PBEsol predicts that NaLiFe2P2 (space group P4mm) (-1% biaxial strain in the (001) plane) has a computed band-gap energy of 0.00 eV. LDA gives Fe2Lu (space group Fd-3m) a density of states within about 0.2 eV of the Fermi energy of 0.880 states/eV per atom, a spin polarization around the Fermi energy of 13.78 % and a max. atomic spin moment ms of 1.454 μB. Measurements on it find an ordered moment of 1.7 μB (for Fe, by neutron diffraction). r²SCAN gives In3P2As (space group Pmm2) (under biaxial strain of +2% in the (001) plane) a computed minimum direct energy gap of 0.475 eV. PBEsol predicts that CoIr2Ru3 (space group P-3m1) (uniaxial strain ∥ [0001]: -1.5%) has a lattice parameter along the a axis of 2.668 Å, a unit-cell edge length c of 12.71 Å, a mass density of 15.83 g/cm^3, an average nearest-neighbor distance of 2.593 Å, a shortest Co–neighbor distance in the first coordination shell of 2.526 Å and a maximum distance from Co to its first-shell neighbors of 2.668 Å. PBEsol predicts that Ga7Cs (space group R-3m) (uniaxial strain ∥ [1-100]: -4.5%) has a density of states within about 0.4 eV of the Fermi energy of 0.166 states/eV per atom, an energy difference ΔE with respect to the unstrained lattice of 10.62 meV atom⁻¹ and a uniaxial stress (+ tensile, − compressive) of -3.125 GPa. rSCAN gives SbGaAs2 (space group P3m1) (remark: doubtful: it includes the strain energy of another functional's geometry) a formation energy from the elements of -0.04 eV per atom. PBEsol gives Hg2MnS3 (space group I-4m2) (under biaxial strain of +1.5% in the (100) plane) a unit-cell edge length c of 17.45 Å, a mass density of 6.482 g/cm^3, an average nearest-neighbor distance of 2.453 Å, a shortest Mn–neighbor distance in the first coordination shell of 2.360 Å, a maximum distance from Mn to its first-shell neighbors of 2.367 Å and a strain perpendicular to the (100) plane of -1.647 %. WC predicts that MoTiS3 (space group P21/m) has a density of states within about 0.2 eV of the Fermi energy of 0.379 states/eV per atom. PBE gives a two-dimensional crystal of platinum(IV) selenide (+4.8% equibiaxial in-plane strain) an EA of 4.60 eV. MACE-MPA-0 (machine-learned potential) predicts that magnesium germanium nitride (space group R3m) (under biaxial strain of +1.5% in the (0001) plane) (remark: without LO-TO splitting) has a highest optical phonon frequency at Γ of 770 cm⁻¹. Stillinger-Weber (force field) gives ZnCdSSe (space group P3m1) ((0001) biaxial strain, ε∥ = -2.25%, ε⊥ = 0) a lowest optical phonon frequency at Γ (imaginary shown as negative) of 94.74 cm⁻¹. optB88-vdW gives Ba2PbSnO6 (space group P4/mmm) (remark: doubtful) a density of states within about 0.2 eV of the Fermi energy of 0.086 states/eV per atom.